Calculated properties

formula; space group; case; functional; remark; result; lab value
(100)-oriented orthorhombic titanium orthosilicate surface; Pmn21, no. 31; 5.6 Å thin film; DFT (PBEsol); doubtful: a label or description may not fit the structure that was computed; E_surf 1.04 J/m²; -
(11-20)-oriented trigonal PdPtTe2 surface; P-3m1, no. 164; 8.4 Å thin film; DFT (PBEsol); -; workfunction 4.75 eV; -
Si2SnGe; P4/mmm; -; AM05; doubtful: it includes the strain energy of another functional's geometry; mixing energy relative to SiSn and SiGe in the Fm-3m structure 54.50 meV atom⁻¹; -
fergusonite LaNbO4; C2/c; -; DFT (PBEsol); -; theoretical direct gap Eg,dir 3.807 eV; band gap = 4.35 eV (monoclinic fergusonite, powder, UV-vis diffuse reflectance)